ZrPt2NiSi4 (Pm), +1.2% uniaxial strain along [001] by DFT-PBEsol -> longest distance from Zr to its first shell of neighbours 2.968 Å, mean transverse strain -0.484 %
KLiTa2O6 (R3), -2.4% biaxial strain in the (0001) plane by rev-vdW-DF2 -> mean electron effective mass 1.13 m_e
SnGe3Se4 (Pm, No. 6), [100] axis strained uniaxially by +2% by HSE06@PBE -> calculated band gap 1.12 eV
Ga2S3 (R-3c) by CHGNet 0.3.0 (machine-learned potential) -> volume 19.2 Å³/atom; vs experiment: Ga2S3 (Cc): volume 21.34 Å³/atom (294 K, diffraction)
ScAlN2 (P4/mmm, No. 123), at the lattice parameters of ScGaN2 by PBE0 -> calculated band gap 2.69 eV
BaH2 (Pnma, No. 62) by DFT-PBEsol -> volume 17.6 Å³/atom; vs experiment: volume 18.54 Å³/atom (diffraction)
CdZnO2 (Cm), Cm order with 50% unlike pairs by DFT-PBEsol -> volume 13.9 Å³/atom
CoAl (P213, No. 198), [001] axis strained uniaxially by -0.5% by EAM (force field) -> energy relative to the unstrained cell 0.014 meV/atom, uniaxial stress, positive in tension -0.288 GPa